First-principles data

We ran r2SCAN on LaAlO3 (Imma) and found that its net magnetic moment μ is 0.00 μB per atom.
We ran r2SCAN+rVV10 on Ba2YGaTe5 (Cmc2_1) and found that its formation energy from the elements is -1.55 eV atom⁻¹.
When CdBeTe2 (Pna2_1) is calculated with r2SCAN+rVV10, the atomic volume is 27.9 Å^3/atom.
We ran r2SCAN on a neutral vacancy on the N sublattice (V_N) in Sc4HfN5 (C2/m) and found that its M_tot(with vacancy) − M_tot(pristine) is 0.00 μ_B.
We ran r2SCAN on EuYIn (P63/mmc) and found that its formation energy from the elements is -0.48 eV atom⁻¹.
We ran r2SCAN on MgScAlO4 (P2/m) and found that its shear modulus G is 88 GPa and its elastic modulus (E) is 226 GPa.
We ran r2SCAN on He at an interstitial site (He_i) in Pd7SnP2 (I4/mmm) and found that its Δμ_tot of the cell upon incorporation of a single He atom is 0.00 μ_B.
When the (130) surface of Nb3GeC (Cmcm) is calculated with RPBE, the adsorption energy of atomic nitrogen at the GGA-RPBE level is -1.52 eV.
When MgTiN2 (R-3m) is calculated with r2SCAN, the mass per unit volume is 4.27 g/cm³, the energy above the lowest-energy combination of other phases is -120 meV per atom and the cohesion energy is 5.56 eV atom⁻¹.
We ran r2SCAN on Ti5Mn7 (P-3m1) and found that its net magnetic moment μ is 0.63 μB per atom.
We ran a Pourbaix diagram (r2SCAN, with tabulated energies of ions and oxides) on BaCd2O3 (P-3m1) (pH: 7) and found that its aqueous decomposition free energy ΔG_pbx at 1.23 V and pH 7 is 0.63 eV atom⁻¹, its mole fraction of constituent elements other than O and H leached or evolved as gas at 1.23 V, pH 7 is 100 % and its volume of oxygen-bearing solid decomposition products relative to the original volume at 1.23 V and pH 7 is 0.0.
We ran r2SCAN on Zn3BeTe4 (I-42m) and found that its shear modulus G is 29 GPa and its elastic modulus (E) is 73 GPa.
When ordered Ge0.5Si0.5O2 (P3_121) is calculated with r2SCAN (remark: with most of the surface rearranged), the crystal elongation from the Wulff construction is 1, the flatness of the Wulff construction is 1.096, the Wulff-averaged surface energy is 1.02 J m-2 and the energy of formation of a 5 nm nanocrystal is -2.255 eV atom⁻¹.
When the (010) surface of K3SeI (Pnma) is calculated with r2SCAN+rVV10 (remark: perhaps lowered by a distortion), the γ_surf is 0.30 J m-2.
When AgGa3As2Te2 (001) (P-4m2) is calculated with r2SCAN+rVV10, the γ_surf is 0.49 J m-2.
When Ca3Ni2In3 (100) (C2/m) is calculated with RPBE, the adsorption energy of atomic hydrogen at the GGA-RPBE level is -0.152 eV, the energy of adsorption of CO (GGA-RPBE) is -0.43 eV and the ΔE_H* − ΔE_CO* from RPBE is 0.28 eV.